Calculated properties

Task: estimate the LDA result for the (0001) surface of hexagonal Na3Bi (P63/mmc) (9.6 Å film).
Answer: computed band gap 0.23 eV
In the lab, Na3Bi (6-layer polytype, P63/mmc) shows a band gap of 0.07 eV (film, 3 layers, 4.5 K, scanning tunnelling spectroscopy).

Q: What does WC give for Hg_Al (site 2 of 2) in D022 ZrAl3 (1/27 substitution)?
A: The D(E) averaged from about 0.4 eV below to about 0.4 eV above E_F is 0.399 states/eV per atom.

Task: estimate the PBEsol result for InGaSbBi (R3m) (remark: doubtful).
Answer: E_form 0.04 eV/atom

Task: estimate the LDA result for a 2D slab of NbW3S8 (Cm) (2 layers thick).
Answer: vacuum work function 5.98 eV

Task: estimate the optB88-vdW result for a 2D slab of WMoTe4 (Pmmn) (1 monolayer).
Answer: CBM depth below vacuum 3.33 eV

Task: estimate the HSE06 result for Ga_Cd in a sheet of CdBr2 (1/12 substitution).
Answer: IP 5.89 eV

Task: estimate the LDA result for Cs2ZrF6 (P-3m1).
Answer: cell volume per atom 17.6 Å3/atom
Measurements on it find a volume of 19.81 Å³/atom (diffraction).

Task: estimate the PBEsol result for a (10-10)-oriented NbMo2 surface (P-3m1) (15.5 Å thick layer).
Answer: D(E) averaged from about 0.2 eV below to about 0.2 eV above E_F 0.707 states/eV per atom

Q: What does PBE0@PBE give for the (11-20) surface of ferroelectric LiTaO3 (R3c) (10.3 Å film)?
A: The IP is 8.34 eV.

Task: estimate the PBE result for neutral V_Sc in ScGaAl2O6 (R3) (40-atom simulation cell) (remark: doubtful).
Answer: net spin magnetisation per cell 3 Bohr magnetons

Q: What does r2SCAN give for neutral V_Rh in Rh3Al (P63/mmc) (in the rhodium-rich limit, using a cell of 24 atoms)?
A: The energy of formation is 1.69 eV.

Q: What does PBEsol give for Sn_As in Al2PAs (R3m) (+1.2% equibiaxial strain in (0001) ∥ cubic {111}, replacing 1 in every 7)?
A: The a is 3.989 Å, the c lattice constant is 19.51 Å, the ⟨d⟩ from the doped site to its 4 NNs is 2.601 Å and the lattice volume change on a per-atom basis is 1.549 %.

Q: What does MACE-MPA-0 (machine-learned potential) give for neutral V_Sr in BaSr2O3 (P-3m1) (supercell size: 24 atoms, reference: pure elements)?
A: The energy of formation is 6.50 eV.

Q: What does PBEsol+D3(BJ) give for a (11-20)-oriented MgZn3S2Se2 surface (P3m1) (6.0 Å thick layer)?
A: The CBM depth below vacuum is 3.39 eV.

Q: What does vdW-DF give for NaBiF6 (Fm-3m)?
A: The computed maximum gap around the Fermi energy is 5.378 eV and the computed highest occupied to lowest unoccupied eigenvalue gap is 2.791 eV.

Q: What does PBE give for a (001)-oriented TaNb2C3 surface (Immm) (9.5 Å thick layer)?
A: The average distance from each atom to its closest neighbor is 2.168 Å, the slab thickness d between the centres of the outermost atoms is 7.905 Å and the separation of the closest pair of atoms is 2.093 Å.

Q: What does r2SCAN give for Pb_In in InS (Pnnm) (12.5% Pb doping)?
A: The a is 4.300 Å, the lattice constant b is 11.19 Å, the c lattice constant is 4.005 Å, the ⟨d⟩ from the doped site to its 4 NNs is 2.854 Å and the lattice volume change on a per-atom basis is -3.037 %.

Q: What does PBE+D3(BJ) give for GaB3N3As (Cm)?
A: The a is 14.01 Å, the lattice constant b is 2.843 Å, the c lattice constant is 5.088 Å, the D_calc is 3.788 g cm⁻³, the average distance from each atom to its closest neighbor is 1.567 Å and the β angle of the conventional unit cell is 108.6 °.

Task: estimate the revPBE result for ScCu2InO4 (P-3m1) (remark: doubtful: it includes the strain energy of another functional's geometry).
Answer: E_form -1.70 eV/atom

Q: What does SCAN give for neutral V_W in ReO3-type WO3 (32-atom simulation cell)?
A: The net spin magnetisation per cell is 6 Bohr magnetons and the largest atomic spin magnetic moment is 0.791 Bohr magnetons.

Q: What does HSE06 give for a 2D slab of HfTe2?
A: The vacuum work function is 4.71 eV.

Q: What does PW91 give for Pd_Ni in Al3Ni2 (R-3m) (25% Pd doping)?
A: The D(E) averaged from about 0.4 eV below to about 0.4 eV above E_F is 0.633 states/eV per atom.

Task: estimate the PET-OMat-S (machine-learned potential) result for Ti3MoAl8 (Imm2).
Answer: K_0 112 GPa

Q: What does PBE give for a (100)-oriented MnGaGe surface (P4/nmm) (3.9 Å thick layer)?
A: The vacuum work function is 4.39 eV.

Task: estimate the r2SCAN result for a neutral Ti vacancy in TiPdGe (P31m) (27-atom cell, from the pure elements).
Answer: energy of formation 2.38 eV

Q: What does PBEsol give for a (111)-oriented W surface (22.8 Å thick layer)?
A: The surface energy σ is 3.79 J/m².
When W (Im-3m) is measured, the mean surface energy is 2.9 J/m².

Task: estimate the PBEsol result for a (100)-oriented Ga2AlPAs2 surface (I-4m2) (5.9 Å thick layer).
Answer: CBM depth below vacuum 5.04 eV

Q: What does PBEsol give for InAl3N4 (Cm)?
A: The computed maximum gap around the Fermi energy is 2.199 eV and the computed highest occupied to lowest unoccupied eigenvalue gap is 2.199 eV.

Q: What does LDA give for S_I (site 2 of 3) in a sheet of Mg4I3Br5 (16.7% S doping)?
A: The net spin magnetisation per cell is 1 Bohr magnetons and the largest atomic spin magnetic moment is 0.373 Bohr magnetons.

Task: estimate the PBEsol result for Cd3HgTe3S (Cm).
Answer: E_form -0.33 eV/atom

Task: estimate the PBE result for a 2D slab of Pd2TeSeS2.
Answer: E_form -0.25 eV/atom

Q: What does LDA give for neutral H_i in fcc Sn (supercell size: 27 atoms, reference: pure elements) (remark: doubtful: it includes the strain energy of another functional's geometry)?
A: The energy of formation is 0.37 eV.